First-principles data

With PBEsol, we obtain for Ca2Cs4Cl4IBr3 (Amm2) (uniaxial strain ε = +0.5% along [010]) a computed band-gap energy of 4.4 eV.
With PET-OMat-S (machine-learned potential), we obtain for MoLiK2O3F3 (R3) (remark: without LO-TO splitting) a top zone-centre optical mode of 833 cm^-1.
With EAM (force field), we obtain for Cu3Au5 (I4mm) a V/N of 15 Å3/atom.
Calculations on Ni2SrSi2 (I4/mmm) with PBEsol (remark: without LO-TO splitting) yield a top zone-centre optical mode of 352 cm^-1.
Calculations on AgPt4Ba (F-43m) with r²SCAN yield a DOS near EF (about ±0.2 eV) of 0.501 states/eV per atom.
With PET-MAD-S 1.6 (machine-learned potential), we obtain for Ta2ZnO6 (C2) a V/N of 12 Å3/atom. When Ta2ZnO6 (Pbcn) is measured, the volume is 11.32 Å³/atom (diffraction).
Calculations on Nb2Se3 (P21/m) ((100)-plane biaxial strain: +2.4%) with PBEsol+D3(BJ)-ATM yield a V/N of 19 Å3/atom. Experimentally, unstrained Nb2Se3 (P21/m) has a volume of 20.02 Å³/atom (diffraction).
Calculations on Ag7Cu (Fm-3m) with PBEsol yield an incompressibility of 122 GPa.
With r²SCAN+rVV10, we obtain for Ge3SbO4F3 (R3) a CBM effective mass of 2.72 m₀.
Calculations on Pt3ReY2Si4 (P-4m2) with MS0 yield a DOS near EF (about ±0.2 eV) of 0.348 states/eV per atom.
With LDA, we obtain for CuPS3 (P42/mnm) (at 4 GPa) (remark: doubtful: the result may have an error that comes from the set-up or the analysis) a CBM effective mass of 4.79 m₀.
Calculations on H8TiN2F6 (P-3m1) with HSE06+BSE yield a ground-state direct-exciton binding energy of 3.502 eV, an EX (lowest bright state) of 4.774 eV and a n(589 nm) with excitonic effects of 1.601.
With r²SCAN+D3(BJ), we obtain for 1T-PtS2 (+2.25% shear, axes [1-100] and [0001]) a ΔE vs. the undeformed cell of 0.736 meV per atom and a shearing stress of 0.552 GPa.
With PBE, we obtain for Ni11SbAs2 (Amm2) a computed Eg sampled on the k-grid (possibly larger than the full-zone gap, set to 0 when less than 0.1 eV) of 0.00 eV.
Calculations on a sheet of InTe with r²SCAN yield a computed band-gap energy of 1.9 eV.
With PBEsol, we obtain for In3La (Pm-3m) (constrained to the CaIn3 lattice) (remark: doubtful) a DOS near EF (about ±0.2 eV) of 0.600 states/eV per atom and a Fermi-surface average of vF of 4.488 10⁵ m/s.
With vdW-DF2, we obtain for SnGeSb (P-3m1) a V/N of 39 Å3/atom.
With r²SCAN, we obtain for CoIrRu4Si2 (P-4m2) a DOS near EF (about ±0.2 eV) of 0.827 states/eV per atom, an electron spin polarization in an energy window around EF of 8.68 % and a highest spin magnetic moment among all atomic sites of 1.889 μB.
With vdW-DF2, we obtain for CdNaI3 (R-3) ((0001)-plane biaxial strain: +2%) a hole eff. mass (directional harmonic avg.) of 0.728 m₀, a ΔE vs. the undeformed cell of 2.357 meV per atom and a ⟨σ∥⟩ (tension positive) of 0.531 GPa.
Calculations on PbAu2Gd (Fm-3m) with PET-OMat-S (machine-learned potential) yield an incompressibility of 78 GPa.
With PBEsol, we obtain for Zn4FeMn (Immm) (+3.38% shear, axes [100] and [001]) a mean nearest-neighbour distance of 2.456 Å, a shortest Zn–neighbor distance in the first coordination shell of 2.373 Å and a distance from zinc to the furthest atom in its first coordination sphere of 2.762 Å.
With PBEsol+DMFT, we obtain for Al2Fe5Cr (I4/mmm) a maximum PM-phase persistent d-shell moment of 1.926 μB and a maximum instantaneous local moment of a d shell of 2.386 μB.
Calculations on ZnSc3 (Pm-3m) with PBEsol yield a lowest zone-center optical phonon frequency (negative if imaginary) of 132.8 cm^-1.
Calculations on PtSiS (Pca21) with MACE-MPA-0 (machine-learned potential) (remark: without LO-TO splitting) yield a top zone-centre optical mode of 359 cm^-1.